First-principles data

| formula | space group | system | method | result | expt. |
|---|---|---|---|---|---|
| Sn3O4F4 | #13 | - | r2SCAN+rVV10 | magnetic moment per atom 0.00 μ_B/atom | - |
| Ag8HfNb7O24 | #146 | - | r2SCAN meta-GGA | volume 12.3 Å^3/atom | - |
| ZrTi35N42 | #1 | - | r2SCAN meta-GGA | calculated energy band gap 0.00 eV | - |
| CuZnScS3 | #160 | - | r2SCAN meta-GGA | volume 18.6 Å^3/atom | - |
| Sr2GaPbN | #11 | - | r2SCAN+rVV10 | lowest antisite pair formation energy 1.54 eV | - |
| PbS | Cmcm | - | r2SCAN+rVV10 | volume 25.8 Å^3/atom | PbS (Fm-3m): volume 25.98 Å³/atom (200 K, diffraction) |
| LaAlN | #129 | - | r2SCAN+rVV10 | compression modulus 107 GPa | - |
| Na2Hf6N7 | #166 | - | r2SCAN+rVV10 | magnetic moment per atom 0.00 μ_B/atom | - |
| ZnBe4Te5 | #82 | - | r2SCAN+rVV10 | volumetric mass density 5.24 g cm⁻³; decomposition energy ΔE_d (compound minus competing phases) 6 meV/atom; energy of cohesion 3.44 eV atom⁻¹ | - |
| MgGaIO6 | #150 | - | r2SCAN meta-GGA | volumetric mass density 5.46 g cm⁻³; decomposition energy ΔE_d (compound minus competing phases) -35 meV/atom; energy of cohesion 4.00 eV atom⁻¹ | - |
| Sr5Ru8O24(O2)2 | P-1 | - | r2SCAN meta-GGA | E_form -1.59 eV atom⁻¹ | - |
| rankinite (tricalcium disilicate) | - | - | HSE06 hybrid DFT | calculated energy band gap 6.17 eV | - |
| Bi2CdO6 | #150 | - | r2SCAN meta-GGA | volumetric mass density 8.31 g cm⁻³; decomposition energy ΔE_d (compound minus competing phases) 37 meV/atom; energy of cohesion 3.51 eV atom⁻¹ | - |
| Zn4Ta2O9 | Pbcn | - | a hybrid's calculation of manganese's light (HSE06 ΔSCF on r2SCAN+U's structure, scaled to measurement) | luminescence energy of divalent manganese 1.69 eV | - |
| CuZr2O5 | P-1 | (100) surface | r2SCAN+U+rVV10 | IP 5.66 eV | - |
| Tl4ZrO4 | P-1 | - | HSE06 hybrid DFT | calculated energy band gap 2.52 eV | - |
| CsRuIr2As3 | F222 | - | r2SCAN meta-GGA | compression modulus 40 GPa | - |
| LiZnCl3 | R-3 | - | HSE06 hybrid DFT | calculated minimum direct band gap 5.97 eV; volumetric mass density 3.00 g cm⁻³; decomposition energy ΔE_d (compound minus competing phases) 70 meV/atom | - |
| Rh2Ir2Cu | R-3m | - | r2SCAN meta-GGA | modulus of rigidity 151 GPa; tensile modulus 386 GPa | - |
| LiHfAl2 | #225 | - | DFT (PBEsol) | E_form -0.10 eV atom⁻¹ | - |
| gadolinium indate | #185 | - | r2SCAN meta-GGA | modulus of rigidity 62 GPa; tensile modulus 163 GPa | - |
| BaCrO3 | #62 | - | r2SCAN meta-GGA | volumetric mass density 4.84 g cm⁻³; decomposition energy ΔE_d (compound minus competing phases) 59 meV/atom; energy of cohesion 5.45 eV atom⁻¹ | - |
| Li3TaSe4 | C2/c | (010) surface | r2SCAN+rVV10 | IP 5.87 eV | - |
| Y2Fe9Al8 | #166 | (0001)-oriented surface | RPBE | ΔE_ads of undissociated N2 at the RPBE level -1.03 eV | - |
| bismuth tellurium iodide | #156 | - | rev-vdW-DF2 | magnetic moment per atom 0.00 μ_B/atom | - |
| CsAgZrTe2S | #62 | - | r2SCAN+rVV10 | magnetic moment per atom 0.00 μ_B/atom | - |
| Ti6Ru6OsAl | R-3 | (3-2-12) surface | r2SCAN meta-GGA | γ_surf 2.85 J/m^2 | - |
| Ga2MoO6 | #136 | (110)-oriented surface | HSE06, as a correction to r2SCAN+rVV10 | HSE06 depth of the valence band maximum below the vacuum level 8.58 eV; HSE06 electron affinity of the most stable surface 6.58 eV | - |
| NiZn2 | #35 | - | r2SCAN meta-GGA | volumetric mass density 8.53 g cm⁻³; decomposition energy ΔE_d (compound minus competing phases) 42 meV/atom; energy of cohesion 2.71 eV atom⁻¹; density of states at the Fermi energy 0.28 per eV per atom | - |
| PbBiCuO2Te | #129 | (001)-oriented surface | r2SCAN+rVV10 | γ_surf 0.21 J/m^2 | - |
| RbBa2PCl2 | P-3m1 | - | r2SCAN+rVV10 | modulus of rigidity 15 GPa; tensile modulus 38 GPa | - |
| wolframite nickel tungsten oxide | - | (010)-oriented surface, slab: large | the study of adsorption in HSE06+D4 (starting from r2SCAN's structures) | HSE06-D4 adsorption energy of CO -0.60 eV | - |